Simulation summary

* ruthenium(IV) oxide in P42/mnm, P = 1.5 GPa: GFN1-xTB (tight binding) cell volume per atom 10.5 A^3/atom [experiment: RuO2 (P42/mnm) at ambient pressure: volume = 10.45 Å³/atom (diffraction)]
* full-Heusler VFe2Al, biaxially strained by +1% in the (110) plane: SevenNet-l3i5 (machine-learned potential) cell volume per atom 11.7 A^3/atom
* Cu2ZnTiS4 in I-42m: MACE-MPA-0 (machine-learned potential) cell volume per atom 19.5 A^3/atom
* yttrium scandate in P63/mmc, biaxially strained by +3% in the (0001) plane: PBE cell volume per atom 14.2 A^3/atom
* Sc6CdB2Sb in P4/mmm, +2.4% uniaxial strain along [001]: PET-OMAD-S (machine-learned potential) cell volume per atom 19.9 A^3/atom
* CuPt-ordered Ga0.5Al0.5As in R3m: LDA cell volume per atom 22.7 A^3/atom
* ordered Cd0.5Zn0.5Te in P-4m2: PW91 cell volume per atom 32.4 A^3/atom
* InGa2N2Sb in Imm2, biaxially strained by -2% in the (001) plane: MACE-MPA-0 (machine-learned potential) cell volume per atom 17.1 A^3/atom
* Zr2SnGeO8 in Cmm2: LDA cell volume per atom 11.4 A^3/atom
* ordered Cs0.5Rb0.5Ag2I3 in Amm2: PBEsol cell volume per atom 37.9 A^3/atom
* dibarium nitride in R-3m: rSCAN cell volume per atom 35.5 A^3/atom [experiment: volume = 35.03 Å³/atom (293 K, diffraction)]
* PtNi3Si4 in Pmc21: GFN1-xTB (tight binding) (remark: doubtful: it relaxed to a cell whose proportions differ from the given one's by over 8%) cell volume per atom 14.6 A^3/atom